First-principles data

Crystal & Space group & System & experiment & Theory & Remark & Result \\
\hline
tetragonal TiZn$_2$Sb (titanium zinc antimonide) & P4/mmm, No. 123 & - & - & DFT-HSE06 & without LO-TO splitting & highest-frequency Γ mode without LO–TO splitting 219 cm⁻¹ \\
orthorhombic Mg$_2$CdHgS$_2$Se$_2$ & Pmm2, No. 25 & -1.5% equibiaxial strain in (010) & - & DD-r²SCANH+SOC & - & calculated minimum direct band gap 2.478 eV \\
monoclinic Ge$_2$SnTe$_4$ & C2/m, No. 12 & - & - & DFT-PBEsol & - & average distance between Te and its 4 nearest neighbours 2.940 Å \\
tetragonal FeRh$_2$In intermetallic & P4/mmm, No. 123 & uniaxial strain ∥ [100]: -4.5% & - & MACE-MPA-0 (machine-learned potential) & - & volume per atom 15.1 Å³ per atom \\
Cd2Hg4STe5 & P3m1 & +0.5% uniaxial strain along [1-100] & - & Stillinger-Weber (force field) & without LO-TO splitting & highest-frequency Γ mode without LO–TO splitting 309 cm⁻¹ \\
trigonal SrMg$_2$Bi$_2$ intermetallic & P-3m1, No. 164 & - & - & HSE12s & - & calculated band-gap energy 1.13 eV \\
trigonal InAl$_2$P$_2$As & P3m1, No. 156 & - & - & PET-MAD-S 1.6+D3(BJ) (machine-learned potential) & - & volume per atom 22.7 Å³ per atom \\
hexagonal YPt$_2$Al$_3$ intermetallic & P6/mmm, No. 191 & - & - & DFT-r2SCAN & - & volume per atom 17.4 Å³ per atom \\
tetragonal Al$_3$P$_2$As & I-4m2, No. 119 & +1.5% biaxial strain parallel to (001), zero out-of-plane strain & - & DFT (LDA) & - & strain energy per atom 5.360 meV/atom; average in-plane stress (tensile positive) 2.641 GPa \\
rhombohedral Ga$_4$AlP$_2$As$_3$ & R3m, No. 160 & - & - & DFT (LDA) & - & volume per atom 21.2 Å³ per atom \\
2H-niobium diselenide & P6$_3$/mmc, No. 194 & +3% equibiaxial strain in (0001) & unstrained NbSe2 (P63/mmc): volume 21.44 Å³/atom (diffraction) & HSE06+D3(BJ) & - & volume per atom 21.5 Å³ per atom \\
V4W & R-3m & - & - & r²SCAN+SOC & - & volume per atom 13.8 Å³ per atom \\
orthorhombic Mo$_2$CoB$_2$ (molybdenum cobalt boride) & Immm, No. 71 & +1% biaxial strain parallel to (001), zero out-of-plane strain & - & DFT-r2SCAN & - & lowest ω$_{opt}$(Γ) (< 0 if imaginary) 211.4 cm⁻¹ \\
monoclinic Ba$_4$O$_3$F$_2$ & C2/m, No. 12 & - & - & DD-RSH-CAM & - & calculated minimum direct band gap 6.402 eV \\
orthorhombic calcium orthostannate & Pbam, No. 55 & at 12 GPa & - & DFT-r2SCAN & - & distance from calcium to the furthest atom in its first coordination sphere 2.688 Å; (V − V$_0$)/V$_0$ -7.430 % \\
LaCo2SnSi & I4mm & - & - & PET-OMat-S (machine-learned potential) & - & volume per atom 18.4 Å³ per atom \\